DFT results

LDA gives MnAl5 (P-62m) a calculated band gap of 0.0 eV.

HSE06+D3 predicts that Pt4S3Se5 (Cm) has a calculated band gap of 0.4 eV.

HSE03 predicts that CaMoO4 (calcium molybdate) (P4/nbm) has a calculated band gap of 4.3 eV. In the lab, CaMoO4 (tetragonal scheelite, I41/a) shows a band gap of 3.79 eV (powder, UV-vis diffuse reflectance).

HSE gives the (010) face of CaLa2ZrO6 (P21/c) (9.0 Å thin film) a calculated band gap of 4.5 eV.

HISS predicts that the (001) face of In2VO5 (Cmcm) (15.4 Å thin film) has a calculated band gap of 3.3 eV.

HSE predicts that the (110) face of La8Zn (I4/mmm) (15.1 Å thin film) has a calculated band gap of 0.0 eV.

HSE03 gives MgNi5P2 (Immm) a calculated band gap of 0.0 eV.

HISS predicts that the (11-20) surface of ScZrPSe (R3m) (5.5 Å film) has a calculated band gap of 0.0 eV.